formula; space group; case; functional; remark; net spin moment [μB per atom]; measured
Co4Pd3Ni3; P3m1; +2% uniaxial strain along [11-20]; vdW-DF2; -; 0.98; -
Cs2NiCl5; P4/mmm; -; r2SCAN meta-GGA; -; 0.00; -
MgCrF5; C2/c; spins parallel; WC; -; 0.43; -
CsCoBr3; Pm-3m; -; SCAN; not the ground state; 0.49; -
Co3PtNi2; I4_1/amd; +1.2% biaxial strain in the (001) plane; DFT (PBEsol); -; 1.14; -
Fe5Co6In; Immm; -; BEEF-vdW; -; 1.94; -
Mn2Pd12BiSb; I4/mmm; spins alternating (101) planes; revTPSS; -; 0.00; -
Ba3Mn2S6; I4/mmm; spins ferromagnetic; r2SCAN meta-GGA; -; 0.74; -
La6Mn2InGaS14; P3; spins ferromagnetic; rMS-RPBEl; -; 0.42; -
NbCu2CoAl2; Pmma; on the lattice of NbRu2CoAl2; DFT (PBEsol); -; 0.05; -
UAg2Si2; I4/mmm; -; PBEsol+SOC; -; 0.44; -
LiFeHfTiO6; R3; -; DFT (PBEsol); -; 0.50; -
KMnAs; P4/nmm; -; rev-vdW-DF2; not the ground state; 0.61; -
Co2Ni2AgAl5; P2/m; on the lattice of Co2Ni2CuAl5; r2SCAN meta-GGA; -; 0.15; -
Fe2Ni; Immm; -; v2-sregTM; -; 1.98; -
Co4Pt3Mn2; C2/m; -; optPBE-vdW; -; 1.46; -
Er2CCl2; P-3m1; -; HISS; -; 1.20; -
CrCo2Ge; Fm-3m; -; DFT (PBEsol); -; 1.00; -
MnFe2MgN; P4/mmm; +1% biaxial strain in the (001) plane; DFT (PBEsol); -; 0.83; -
Cd3MnTe4; R3m; spins alternating (0001) planes; TASK; -; 0.00; -
AgMnTiTe4; Imma; -; HISS; -; 0.00; -
VSi4C5; R3m; on the lattice of HfSi4C5; DFT (PBEsol); -; 0.09; -
Sr2NiWO6; I4/m; +1% uniaxial strain along [001]; r2SCAN meta-GGA; -; 0.20; -
Cr3GaTiSe8; R3m; spins parallel; MGGAC; -; 0.69; -
SrCo2SiGe; I4mm; on the lattice of SrRh2SiGe; DFT (PBEsol); -; 0.11; -
A-Dy2O3; -; on the lattice of Pm2O3; DFT-LDA; -; 2.00; -
PbMoF6; P312; -; HSE06 hybrid DFT; -; 0.25; -
NiMoF6; R-3; +2.4% uniaxial strain along [0001], other dimensions held; M06-SX; -; 0.00; -
Mn2SiGe; P21; +1.6% biaxial strain in the (001) plane; HSE06 hybrid DFT; -; 1.24; unstrained MnSi0.5Ge0.5 (alloy, B20 cubic chiral, P213): saturation moment per atom = 0.5 μB (high-field magnetization)
ReW3S7Te; P3m1; -; r2SCAN+D3(BJ); -; 0.05; -
CoPt; P4/nmm; -; HISS; -; 1.18; CoPt (tetragonal, P4/mmm): saturation moment per atom = 1.18 μB (low temperature)
PdFe2Te4; C2/m; spins parallel; LDA (VWN); -; 0.26; -